Simulation summary

At the HSE level, Cs₂HgSe₂ (space group No. 55) shows a unit-cell edge length a of 8.396 Å, a b-axis lattice constant of 10.575 Å and a lattice parameter c of 4.826 Å. When it is measured, a = 8.185, b = 10.33, c = 4.711 Å (single crystal, 100 K, single-crystal X-ray diffraction, on the paper's own axes). According to vdW-DF2, neodymium hexaboride (NdB₆) (space group No. 221) has a cell volume per atom of 10 Å3/atom. Measurements on it find a volume of 10.05 Å³/atom (diffraction). According to vdW-DF3-opt2, B2 YMg (space group No. 221) has an isotropic shear modulus of 21.1 GPa, an E_iso of 54.1 GPa, an effective isotropic Poisson ratio of 0.284, a C11 of 52.5 GPa, a C12 of 36.3 GPa and a C13 of 36.3 GPa. In the lab, it shows a shear modulus of 26.8 GPa (Voigt average from measured stiffnesses), a C11 of 53.3 GPa and a C12 of 36.4 GPa. At the rev-vdW-DF2 level, lutetium manganite (LuMnO₃) (space group No. 185) shows a unit-cell edge length a of 6.001 Å and a lattice parameter c of 11.451 Å. When it is measured, a = 6.048, c = 11.383 Å (hexagonal, 298 K, synchrotron powder XRD). At the r²SCANh level, orthorhombic diarsenic pentoxide shows a cell volume per atom of 12 Å3/atom. In experiments on it, the volume is 12.07 Å³/atom (diffraction). According to rVV10, skutterudite LaOs₄Sb₁₂ has a longitudinal velocity of sound of 4.18 km/s, a transverse sound speed c_T of 2.35 km/s and a characteristic Debye temperature Θ of 262 K. In experiments on LaOs4Sb12 (Im-3), the Debye temperature is 270 K (single crystal, calorimetric, relaxation calorimetry). According to r²SCAN+D3, NdFeO3 (space group Pnma) has a unit-cell edge length a of 5.597 Å, a b-axis lattice constant of 7.744 Å and a lattice parameter c of 5.433 Å. When NdFeO3 (Pnma) is measured, a = 5.578, b = 7.764, c = 5.455 Å (295 K, powder XRD, on the paper's own axes). According to PBEsol+U, on the crystal relaxed again in that, with a U of 3.32 eV on Co, tricobalt tetraoxide (Co₃O₄) (space group No. 227) has a highest Γ phonon frequency (with NAC) of 699 cm⁻¹. At the rVV10 level, eta′-Cu₆Sn₅ shows a bulk modulus K of 76 GPa. Experiment gives it a bulk modulus of 84.4 GPa (ultrasonic pulse-echo). At the PET-MAD (a learned potential that was trained on r²SCAN), at its own relaxed structure and not DFT's level, ReCl3 (space group R-3m) shows an E_form of -0.9 eV per atom. Measurements on it find a formation enthalpy of -263.6 kJ/mol (hexagonal, 298 K). According to BLYP, ZnSc2S4 (space group Fd-3m) has an E_form of -1.7 eV per atom. According to OFR2, rock-salt CrN (space group Fm-3m) has a calculated electronic band gap of 0.0 eV. According to r²SCANh, strontium magnesium tetrafluoride (SrMgF₄) (space group No. 4) has a calculated electronic band gap of 8.8 eV. At the MS2 level, potassium red bronze (KMo₃O₉) shows a magnetization M of 0.0 μB per atom. At the revPBE level, KH3Se2O6 (space group Pbcn) shows an E_form of -0.9 eV per atom. Experimentally, it has a formation enthalpy of -1329.1 kJ/mol, or -1.1479 eV/atom (polycrystal, 298.15 K, solution calorimetry). According to B3LYP, wurtzite cadmium(II) sulfide (space group No. 186) (remark: of the electrons alone, at long wavelengths) has a refractive index of 2.29 and a birefringence Δn of 0.0155. Experiment gives CdS (P63mc) a refractive index of 2.506 (wurtzite, at 589 nm, 293 K) and a size of the birefringence of 0.023 (cadmium yellow pigment). At the revPBE level, Mn5Si3-type Zr₅Si₃ shows an E_form of -0.8 eV per atom. Experimentally, it has a formation enthalpy of -0.7952 eV/atom (298 K). According to PBEsol, Reuss's bound at 300 K, on the crystal relaxed again in that, inverse spinel magnesium ferrite (space group No. 74) has a bulk modulus K of 159 GPa. When MgFe2O4 (alloy, Fd-3m) is measured, the bulk modulus is 176.3 GPa (ultrasonics at 300 MPa). According to HSEsol, LiBaB9O15 (space group R-3c) has an E_form of -2.7 eV per atom. According to RPA, holmium diboride (HoB₂) (space group No. 191) (based on the r2SCAN crystal structure) has an E_form of -0.7 eV per atom. According to B3LYP, magnesium monoxide (MgO) has a bulk modulus K of 162 GPa. When MgO (Fm-3m) is measured, the bulk modulus is 162.8 GPa (periclase, 298 K, adiabatic, Voigt-Reuss-Hill average). According to HSEsol, KEuPSe₄ (space group No. 11) has a local spin moment on Eu of 6.92 μ_B. According to revPBE+D3, BeTe (space group F-43m) has a static relative permittivity of 8. At the PBE0 level, FeSiO3 (space group Pbca) shows a bulk modulus K of 76 GPa. Experimentally, FeSiO3 (Pbca) has a bulk modulus of 101 GPa (ferrosilite (orthopyroxene)).